Task: estimate the PBEsol result for the (100) MnP-type platinum monogermanide surface in Pnma (8.6 Å thick layer).
Answer: work function 4.88 eV

Q: What does SevenNet-0 (machine-learned potential) give for PtNiGeSi in Pmn21?
A: The shear modulus (Hill average) is 26.73 GPa and the Young's modulus (Hill average) is 75.41 GPa.

Q: What does B3LYP give for Na2LiSb in P63mc?
A: The theoretical band gap is 1.97 eV.

Q: What does PBE give for the (10-10) Sn3PtTe8 surface in P-3m1 (3.7 Å thick layer)?
A: The surface energy is 0.20 J/m2.

Q: What does optB86b-vdW give for a silicon substitutional on phosphorus in palladium diphosphide (PdP2) in C2/c (6.25% Si substitution)?
A: The theoretical widest gap near the Fermi level is 0.287 eV and the theoretical gap between filled and empty levels is 0.000 eV.
When undoped PdP2 (C2/c) is measured, the band gap is 0.65 eV.

Task: estimate the PBE result for Co2NiSi6 in I4/mmm.
Answer: formation energy -0.45 eV/atom

Q: What does PBEsol give for a neutral vacancy on the hafnium sublattice in HfTaSi2 in R-3m (28-atom simulation cell)?
A: The density of states within about 0.4 eV of the Fermi level is 0.545 states/eV per atom.

Q: What does PBE+D3(BJ) give for a sheet of MoReSe4 in Cm (2 layers)?
A: The work function is 4.17 eV.

Task: estimate the HSE06 result for an isolated sheet of In8Se4Te3S (remark: doubtful).
Answer: electron affinity 4.02 eV

Q: What does PBE give for the (111) antifluorite magnesium germanide surface in Fm-3m (14.7 Å thick layer)?
A: The theoretical band gap is 0.42 eV.
Experiment gives bulk Mg2Ge (Fm-3m) a band gap of 0.57 eV (optical indirect gap).

Q: What does PBE give for the (11-20) surface of AlB2-type ZrB2 in P6/mmm (6.3 Å film) (remark: doubtful: the k-mesh, or the interpolation on it, may be too coarse)?
A: The density of states within about 0.2 eV of the Fermi level is 0.379 states/eV per atom.

Task: estimate the PBEsol+D3(BJ) result for the (311) surface of Mg in Fm-3m (6.8 Å film) (remark: doubtful: it includes the strain energy of another functional's geometry).
Answer: surface energy 1.04 J/m2
Experiment gives Mg (P63/mmc) a mean surface energy of 0.79 J/m².